First-principles data

LuNi<sub>2</sub>B<sub>2</sub>C (#139), +1% biaxial strain parallel to (110), zero out-of-plane strain
functional: r2SCAN
near-Fermi-level density of states (DOS, window half-width ≈ 0.2 eV): 0.482 states/eV per atom
strain energy: 2.846 meV atom⁻¹
avg. in-plane stress (+ = tension): 4.692 GPa

SmVO<sub>3</sub> (#221)
functional: PBEsol
near-Fermi-level density of states (DOS, window half-width ≈ 0.2 eV): 2.014 states/eV per atom
near-E<sub>F</sub> spin polarization: 82.03 %
largest single-site spin moment (m<sub>max</sub>): 5.399 μ_B

Ba<sub>2</sub>ZrMoO<sub>6</sub> (#225), uniaxial strain ∥ [111]: -3.6%
functional: LDA
near-Fermi-level density of states (DOS, window half-width ≈ 0.2 eV): 0.372 states/eV per atom
strain energy: 12.92 meV atom⁻¹
longitudinal stress in uniaxial tension (+) or compression (−): -8.697 GPa

Ti<sub>4</sub>Co<sub>5</sub>Ni (#123)
functional: PBE
near-Fermi-level density of states (DOS, window half-width ≈ 0.2 eV): 1.149 states/eV per atom
near-E<sub>F</sub> spin polarization: -19.52 %
largest single-site spin moment (m<sub>max</sub>): 0.523 μ_B

MoSiC<sub>2</sub> (#186), uniaxially strained by +2% along [0001], zero transverse strain
functional: PBEsol
near-Fermi-level density of states (DOS, window half-width ≈ 0.2 eV): 0.451 states/eV per atom
strain energy: 5.664 meV atom⁻¹
longitudinal stress in uniaxial tension (+) or compression (−): 8.557 GPa

Ta<sub>3</sub>B<sub>2</sub>Si (#164), uniaxial strain ∥ [0001]: +2.4%
functional: PBE
near-Fermi-level density of states (DOS, window half-width ≈ 0.2 eV): 0.427 states/eV per atom

In<sub>2</sub>TeO (#166)
functional: r2SCAN
near-Fermi-level density of states (DOS, window half-width ≈ 0.2 eV): 0.287 states/eV per atom
average v<sub>F</sub>: 5.272 10⁵ m/s

RuPt<sub>2</sub>NiSi<sub>2</sub> (#166), at p = 5 GPa
functional: optB86b-vdW
near-Fermi-level density of states (DOS, window half-width ≈ 0.2 eV): 0.892 states/eV per atom

AsAlN<sub>2</sub> (#156)
functional: RPBE
near-Fermi-level density of states (DOS, window half-width ≈ 0.2 eV): 0.356 states/eV per atom

ordered W<sub>0.5</sub>Mo<sub>0.5</sub> (#65), (010) biaxial strain, ε = -0.75%
functional: PBE
near-Fermi-level density of states (DOS, window half-width ≈ 0.2 eV): 0.532 states/eV per atom
average v<sub>F</sub>: 7.548 10⁵ m/s
avg. in-plane stress (+ = tension): -3.614 GPa

NbMoS2Se2 (P3m1), -1.2% biaxial strain in the (0001) plane
functional: PBE+D3(BJ)
near-Fermi-level density of states (DOS, window half-width ≈ 0.2 eV): 0.459 states/eV per atom
strain energy: 4.314 meV atom⁻¹
avg. in-plane stress (+ = tension): -2.826 GPa

PdNi<sub>5</sub> (#187)
functional: LDA (VWN)
near-Fermi-level density of states (DOS, window half-width ≈ 0.2 eV): 2.096 states/eV per atom
near-E<sub>F</sub> spin polarization: -81.40 %
largest single-site spin moment (m<sub>max</sub>): 0.719 μ_B

B2 TiCo
functional: LDA
near-Fermi-level density of states (DOS, window half-width ≈ 0.2 eV): 1.293 states/eV per atom
average v<sub>F</sub>: 3.393 10⁵ m/s
largest single-site spin moment (m<sub>max</sub>): 0.000 μ_B

IrCo3 (Pmm2)
functional: PBEsol
remark: doubtful
near-Fermi-level density of states (DOS, window half-width ≈ 0.2 eV): 1.049 states/eV per atom
near-E<sub>F</sub> spin polarization: -17.05 %

ordered Ga<sub>0.75</sub>Al<sub>0.25</sub>P<sub>0.25</sub>Sb<sub>0.75</sub> (#156)
functional: PBE
near-Fermi-level density of states (DOS, window half-width ≈ 0.2 eV): 0.059 states/eV per atom

Fe<sub>4</sub>Ni (#69), (001) biaxial strain, ε = -1.5%
functional: LDA
near-Fermi-level density of states (DOS, window half-width ≈ 0.2 eV): 1.138 states/eV per atom
near-E<sub>F</sub> spin polarization: 9.67 %
largest single-site spin moment (m<sub>max</sub>): 1.991 μ_B
strain energy: 7.088 meV atom⁻¹
avg. in-plane stress (+ = tension): -7.390 GPa

MnFe3Co2Ni2 (Fmmm), +2% biaxial strain in the (001) plane
functional: r2SCAN
near-Fermi-level density of states (DOS, window half-width ≈ 0.2 eV): 0.619 states/eV per atom
near-E<sub>F</sub> spin polarization: -56.91 %
largest single-site spin moment (m<sub>max</sub>): 3.652 μ_B

PdNiSi<sub>2</sub> (#11), (001) biaxial strain, ε = +1.5%
functional: PBE
near-Fermi-level density of states (DOS, window half-width ≈ 0.2 eV): 0.319 states/eV per atom
strain energy: 4.301 meV atom⁻¹
avg. in-plane stress (+ = tension): 3.301 GPa

L12 Ag<sub>3</sub>In
functional: r2SCAN
near-Fermi-level density of states (DOS, window half-width ≈ 0.2 eV): 0.286 states/eV per atom
G<sub>H</sub>: 23.79 GPa
aggregate Young's modulus Y (VRH): 65.75 GPa
ΔE (vs. P-6m2 phase): -72.77 meV atom⁻¹
Poisson's ratio (Hill): 0.382
polycrystalline P-wave velocity: 3.547 km s⁻¹
experiment: Ag3In (alloy, P63/mmc): Young's modulus = 82.3 GPa (303 K, nanoindentation)

WMo2 (Fmmm)
functional: PBE
near-Fermi-level density of states (DOS, window half-width ≈ 0.2 eV): 0.549 states/eV per atom
average v<sub>F</sub>: 7.536 10⁵ m/s

NbW<sub>2</sub>Mo (#10), (001) biaxial strain, ε = -1%
functional: TPSS
near-Fermi-level density of states (DOS, window half-width ≈ 0.2 eV): 0.416 states/eV per atom
average v<sub>F</sub>: 7.670 10⁵ m/s

MgCuPBr (#123)
functional: SCAN
near-Fermi-level density of states (DOS, window half-width ≈ 0.2 eV): 0.615 states/eV per atom
average v<sub>F</sub>: 4.183 10⁵ m/s

Ti<sub>2</sub>CSe<sub>2</sub> (#139), at p = 6 GPa
functional: PBE+D3(BJ)
remark: doubtful
near-Fermi-level density of states (DOS, window half-width ≈ 0.2 eV): 0.377 states/eV per atom

Mo2ReS6 (P3m1, No. 156), at 1 GPa
functional: PBE+D3(BJ)
near-Fermi-level density of states (DOS, window half-width ≈ 0.2 eV): 0.425 states/eV per atom
near-E<sub>F</sub> spin polarization: 11.31 %